crystal, symmetry, case, method, remark, result, experiment
YAgAs, P63/mmc, -, TPSS, -, DOS near EF (about ±0.2 eV) 0.544 states/eV per atom, -
Li3Te2, P-3m1, -, HISS, -, DOS near EF (about ±0.2 eV) 0.482 states/eV per atom, -
HfZrSe3Te, P3m1, -, HSE06+D3(BJ), -, DOS near EF (about ±0.2 eV) 0.113 states/eV per atom, -
ZrTi3Si4, Cm, "uniaxial [100] strain of +2%, laterally clamped", WC, -, DOS near EF (about ±0.2 eV) 0.383 states/eV per atom; strain energy Es 4.123 meV per atom; uniaxial stress (tension positive) 4.215 GPa, -
Pt3In2S2, R-3m, on the lattice of Rh3In2S2, PBEsol, -, DOS near EF (about ±0.2 eV) 0.413 states/eV per atom, -
TaIrGe, P-6m2, cell parameters taken from HfIrGe, PBEsol, -, "DOS near EF (about ±0.2 eV) 0.267 states/eV per atom; mean magnitude of the group velocity on the Fermi surface 4.238 10⁵ m/s; polarization-averaged intraband plasma energy 3.036 eV; ħω_p,ab 2.991 eV; bare c-axis plasma frequency ωp,c 3.123 eV; directionally averaged resistivity–mean free path product 29.19 10⁻¹⁶ Ω m²", -
L12 TiNi3, Pm-3m, -, HSE06, -, DOS near EF (about ±0.2 eV) 0.256 states/eV per atom; mean magnitude of the group velocity on the Fermi surface 2.924 10⁵ m/s; Voigt–Reuss–Hill shear modulus 105.2 GPa; Hill-averaged Young's modulus 270.8 GPa; elastic modulus C11 316.0 GPa; elastic modulus C12 160.4 GPa, -
HfZrCS, P63mc, -, HSE06, -, DOS near EF (about ±0.2 eV) 0.171 states/eV per atom, -
Pt3Rh, Pm-3m, cell parameters taken from Mn3Rh, HSE12, -, DOS near EF (about ±0.2 eV) 0.866 states/eV per atom; mean magnitude of the group velocity on the Fermi surface 5.996 10⁵ m/s, -
HfNi2Si2, I4/mmm, 5 GPa, PBEsol, -, DOS near EF (about ±0.2 eV) 0.527 states/eV per atom, -
Hf2Zn3Ga, Pmm2, -, PBEsol, -, DOS near EF (about ±0.2 eV) 0.452 states/eV per atom; Voigt–Reuss–Hill shear modulus 84.73 GPa; Hill-averaged Young's modulus 207.9 GPa; polarization-averaged intraband plasma energy 3.849 eV; directionally averaged resistivity–mean free path product 15.90 10⁻¹⁶ Ω m²; Hill-averaged Poisson ratio 0.227, -
NbCoNiAl, F-43m, -1% strain applied along the [111] axis, r2SCAN, -, DOS near EF (about ±0.2 eV) 0.680 states/eV per atom; mean magnitude of the group velocity on the Fermi surface 2.937 10⁵ m/s; spin polarisation of the electronic states near the Fermi level -52.33 %; largest single-site spin moment (m_max) 1.434 μ_B; strain energy Es 1.247 meV per atom; uniaxial stress (tension positive) -3.074 GPa, -
Pt8Ag, I4/mmm, -, r2SCAN+D3(BJ)-ATM+SOC, -, DOS near EF (about ±0.2 eV) 1.265 states/eV per atom, -
Ga5As2Sb3, R3m, -, r2SCAN, -, DOS near EF (about ±0.2 eV) 0.022 states/eV per atom, -
Ga2SbS4, I4/m, "+2.4% biaxial strain in the (001) plane, other dimensions held", mBEEF, "doubtful: a missing or small moment may come from starting with too little spin, or none", DOS near EF (about ±0.2 eV) 0.702 states/eV per atom, -
BaSbP, Cmmm, 4.5 GPa, LDA, doubtful, DOS near EF (about ±0.2 eV) 0.276 states/eV per atom, -
platinum (Pt), -, "uniaxial [001] strain of +3%, laterally clamped", OFR2, -, "DOS near EF (about ±0.2 eV) 1.866 states/eV per atom; mean magnitude of the group velocity on the Fermi surface 4.100 10⁵ m/s; polarization-averaged intraband plasma energy 8.563 eV; ħω_p,ab 8.574 eV; bare c-axis plasma frequency ωp,c 8.543 eV; directionally averaged resistivity–mean free path product 3.641 10⁻¹⁶ Ω m²", "unstrained Pt (Fm-3m): plasma energy 5.1 eV, plasma energy 5.15 eV (Drude fit by eye to infrared optical constants); unstrained Pt (fcc, Fm-3m): plasma energy 5.15 eV (optical)"
MnCuGa, P63/mmc, -, rev-vdW-DF2+SOC, -, DOS near EF (about ±0.2 eV) 0.582 states/eV per atom; largest single-site spin moment (m_max) 2.805 μ_B; largest absolute orbital contribution to an atom's magnetic moment 0.007 μ_B, -
LiBaTlSb2, I-4m2, on the lattice of LiBaInSb2, r2SCAN, -, DOS near EF (about ±0.2 eV) 0.083 states/eV per atom, -
Cu2AuZn3, P4/mmm, on the lattice of Pt2AuZn3, rSCAN, -, DOS near EF (about ±0.2 eV) 0.255 states/eV per atom, -
HfAg5, P4/mmm, -, SCAN, -, DOS near EF (about ±0.2 eV) 0.502 states/eV per atom, -
Zr2Se, P63/mmc, -, PBEsol, -, "DOS near EF (about ±0.2 eV) 0.534 states/eV per atom; polarization-averaged intraband plasma energy 2.091 eV; ħω_p,ab 2.289 eV; bare c-axis plasma frequency ωp,c 1.623 eV; directionally averaged resistivity–mean free path product 30.59 10⁻¹⁶ Ω m²; in-plane ρλ product 27.11 10⁻¹⁶ Ω m²", -
Pd2B, C2/m, cell parameters taken from Ni2B, HSE06, -, DOS near EF (about ±0.2 eV) 0.187 states/eV per atom, -
1T-tantalum diselenide, P-3m1, "uniaxial [11-20] strain of +1.6%, laterally clamped", rev-vdW-DF2, -, DOS near EF (about ±0.2 eV) 0.558 states/eV per atom; mean magnitude of the group velocity on the Fermi surface 4.897 10⁵ m/s; strain energy Es 2.555 meV per atom; uniaxial stress (tension positive) 2.093 GPa, -